Computed values

Q: What does DFT-LDA give for GeF₂ (germanium(II) fluoride) in P2₁2₁2₁?
A: The formation energy is -2.23 eV per atom.
In the lab, it shows a formation enthalpy of -157.35 kcal/mol (298 K).

Q: What does r2SCAN meta-GGA give for Rb2Ge2H5Br in P4/mmm (remark: doubtful)?
A: The density of states within about 0.2 eV of the Fermi level is 0.049 states/eV per atom.

Q: What does GGA-PBE give for beta-molybdenum monoboride (at 10 GPa)?
A: The density of states within about 0.2 eV of the Fermi level is 0.433 states/eV per atom and the mean Fermi velocity is 5.902 10⁵ m/s.

Q: What does r²SCAN+rVV10 give for CdPbTe₂ in Cm (remark: doubtful: it includes the strain energy of another functional's geometry)?
A: The formation energy is -0.32 eV per atom.

Q: What does GFN1-xTB (tight binding) give for Al2PAs in R3m (+0.75% biaxial strain in the (11-20) plane)?
A: The volume is 21.7 Å³ per atom.

Q: What does GGA-PBE give for AgAlTe2 in I-42d (+1.5% biaxial strain in the (001) plane)?
A: The lowest optical phonon at the zone centre (negative if imaginary) is 31.19 cm⁻¹.

Task: estimate the MACE-MPA-0+D3(BJ) (machine-learned potential) result for BiSbTe₂ in P3m1 (-3.6% biaxial strain in the (0001) plane) (remark: without LO-TO splitting).
Answer: highest zone-center phonon frequency 177 cm⁻¹

Task: estimate the rigid-ion Morse (force field) result for SnZrBa₂O₆ in Fm-3m.
Answer: volume 14.4 Å³ per atom

Q: What does rev-vdW-DF2 give for Sn₂Si₄C₅Ge in P3m1?
A: The density of states within about 0.4 eV of the Fermi level is 0.164 states/eV per atom.

Task: estimate the GGA-PBEsol result for Al₂CuPt in P2/m (-1.5% biaxial strain in the (001) plane).
Answer: volume 13.8 Å³ per atom

Q: What does DFT-LDA give for CrVRbO₆ in Imma (at 2 GPa)?
A: The mean electron effective mass is 0.50 electron masses.

Task: estimate the PBE+rVV10L result for Co₆MgGe₆ in P6/mmm.
Answer: density of states within about 0.4 eV of the Fermi level 0.602 states/eV per atom

Q: What does PBE0@PBE give for Al₂GaYO₆ in R32 (R32 order with 0% unlike pairs)?
A: The theoretical band gap is 6.20 eV.

Task: estimate the SevenNet-0 (machine-learned potential) result for Ag₃Li₂F₆ in C2/m.
Answer: volume 13.0 Å³ per atom

Task: estimate the GLLB-SC result for MgCd₂S₃ in P3m1 (+1.2% biaxial strain in the (0001) plane).
Answer: hole mass (harmonic mean over directions) 0.500 m_e

Q: What does GGA-PBEsol give for ZrMoN2 in P-6m2?
A: The density of states within about 0.2 eV of the Fermi level is 0.259 states/eV per atom and the mean Fermi velocity is 2.346 10⁵ m/s.

Task: estimate the rev-vdW-DF2 result for h-boron nitride (+0.5% biaxial strain in the (0001) plane) (remark: doubtful).
Answer: hole mass (harmonic mean over directions) 0.959 m_e

Task: estimate the GGA-PBE result for a sheet of ZnSnS2.
Answer: lattice constant a 3.866 Å, mean distance to the nearest neighbour 2.446 Å and height between the outermost atoms 4.806 Å

Q: What does GGA-PBEsol give for Fe2CoPd in P4/mmm?
A: The lattice constant a is 3.679 Å, the lattice constant c is 3.565 Å, the density is 9.536 g/cm³, the mean distance to the nearest neighbour is 2.561 Å, the shortest distance from Pd to its first shell of neighbours is 2.561 Å and the longest distance from Pd to its first shell of neighbours is 2.601 Å.

Q: What does PET-OMAD-S (machine-learned potential) give for ordered In₁.₅Ga₀.₅O₃ in R3 (+2.4% biaxial strain in the (0001) plane)?
A: The energy relative to the unstrained cell is 14.24 meV/atom and the mean in-plane stress, positive in tension is 7.831 GPa.

Q: What does GGA-PBEsol give for Ga₄N₂PAs in Pm (+1.6% biaxial strain in the (010) plane)?
A: The longest distance from P to its first shell of neighbours is 2.419 Å and the strain normal to the (010) plane is -1.213 %.

Q: What does GGA-PBE give for Si₂CGe in P3m1 (-2.25% uniaxial strain along [0001])?
A: The mean transverse strain is 0.949 %.

Task: estimate the MACE-MPA-0 (machine-learned potential) result for L12 FePd₃.
Answer: bulk modulus 171 GPa
As measured, FePd3 (Pm-3m) has a bulk modulus of 183 GPa (atomically ordered cubic (Cu3Au type), high-pressure powder neutron diffraction).

Task: estimate the PET-OMat-S (machine-learned potential) result for ordered HgS₀.₅Se₀.₅ in P3m1 (-2.25% biaxial strain in the (0001) plane).
Answer: lowest optical phonon at the zone centre (negative if imaginary) 22.51 cm⁻¹

Q: What does GGA-PBE give for NiSr₂TeO₆ in I4/m (-1% uniaxial strain along [001]) (remark: not the ground state)?
A: The volume is 12.7 Å³ per atom.
Experiment gives unstrained NiSr2TeO6 (C2/m) a volume of 12.34 Å³/atom (diffraction).

Q: What does LAK give for M'-type lutetium orthotantalate?
A: The hole mass (harmonic mean over directions) is 2.260 m_e.

Task: estimate the GGA-PBEsol result for Fe₅Gd in P6/mmm.
Answer: density of states within about 0.2 eV of the Fermi level 0.935 states/eV per atom and spin polarisation near the Fermi level 2.89 %

Task: estimate the GGA-PBEsol result for Cu₅Co in P-3m1.
Answer: density 9.322 g/cm³, mean distance to the nearest neighbour 2.502 Å, lattice constant a 2.502 Å, lattice constant c 12.38 Å and mean distance from the Co site to its 12 nearest neighbours 2.503 Å

Task: estimate the PET-OMAD-S (machine-learned potential) result for AlGaO₃ in R3.
Answer: volume 9.1 Å³ per atom

Task: estimate the GGA-PBEsol result for BaMn2As2 in I4/mmm (+1% biaxial strain in the (001) plane).
Answer: net magnetic moment 0.00 μB per atom

Task: estimate the PBE+D3(BJ) result for ReSSe in P6₃mc (at 3 GPa) (remark: doubtful: the k-mesh, or the interpolation on it, may be too coarse).
Answer: density of states within about 0.2 eV of the Fermi level 0.685 states/eV per atom

Task: estimate the PET-OMAD-S (machine-learned potential) result for Pt₆GeSb in I4mm.
Answer: lowest optical phonon at the zone centre (negative if imaginary) 41.46 cm⁻¹